Formula & Symmetry & System & Functional & V/N [Å³ per atom] & measured \\
\hline
CdTe0.1S0.9 & No. 186 & random substitutional alloy & r²SCAN+rVV10 & 25.9 & - \\
Au2O3 & No. 43 & - & DFT-r2SCAN & 13.2 & volume 12.95 Å³/atom (diffraction) \\